DFT results

Compound  Space group  System  Method  Result  expt.
VMn  Pm-3m  -  PBEsol  stiffness matrix element C44 95.82 GPa; Poisson's ratio νH in the Hill approximation 0.290; vL (polycrystal) 7.546 km/s; isotropic aggregate VS 4.104 km/s; elastic-constant Debye temperature TD 605.3 K  -
Te2MoO9  P4/mmm  -  PET-OMat-S (machine-learned potential)  stiffness matrix element C44 76.09 GPa  -
Ga2Al3BN6  P3m1  -  PET-OMAD-S (machine-learned potential)  stiffness matrix element C44 97.03 GPa; Poisson's ratio νH in the Hill approximation 0.339; Vickers hardness HV from an empirical formula 11.11 GPa; vL (polycrystal) 8.340 km/s; isotropic aggregate VS 4.118 km/s; elastic-constant Debye temperature TD 637.7 K  -
molybdenum  Im-3m  -  PBE  stiffness matrix element C44 101.3 GPa; Poisson's ratio νH in the Hill approximation 0.302; vL (polycrystal) 6.452 km/s; isotropic aggregate VS 3.437 km/s; elastic-constant Debye temperature TD 456.2 K  C44 110 GPa (bcc, single crystal, 298 K), Poisson's ratio 0.293 (bcc, 298 K), longitudinal speed of sound 6.25 km/s (polycrystal, 295 K), transverse speed of sound 3350 m/s (298 K), Debye temperature 460 K (calorimetric, natural isotopic composition)
Ga3As2Sb  I-4m2  -  PBEsol  stiffness matrix element C44 45.79 GPa; Poisson's ratio νH in the Hill approximation 0.257; Vickers hardness HV from an empirical formula 5.510 GPa; vL (polycrystal) 4.563 km/s; isotropic aggregate VS 2.608 km/s; elastic-constant Debye temperature TD 295.9 K  -
SrBaTi2O6  P4/mmm  -  rigid-ion Morse (force field)  stiffness matrix element C44 126.5 GPa; Poisson's ratio νH in the Hill approximation 0.268; vL (polycrystal) 7.175 km/s; isotropic aggregate VS 4.038 km/s; elastic-constant Debye temperature TD 577.1 K  -
MgSiN2  R3m  on the lattice of MgGeN2  MACE-MPA-0 (machine-learned potential)  stiffness matrix element C44 52.18 GPa; Poisson's ratio νH in the Hill approximation 0.260; vL (polycrystal) 7.506 km/s; isotropic aggregate VS 4.272 km/s; elastic-constant Debye temperature TD 609.0 K  unstrained MgSiN2 (Pna21): Poisson's ratio 0.246 (powder), longitudinal speed of sound 10.33 km/s (polycrystal), transverse speed of sound 5.99 km/s (polycrystal), Debye temperature 900 K (polycrystal, from elastic constants)
LiVTe2  R-3m  -  PET-OMat-S (machine-learned potential)  stiffness matrix element C44 14.07 GPa; Poisson's ratio νH in the Hill approximation 0.320; vL (polycrystal) 3.043 km/s; isotropic aggregate VS 1.565 km/s; elastic-constant Debye temperature TD 181.8 K  -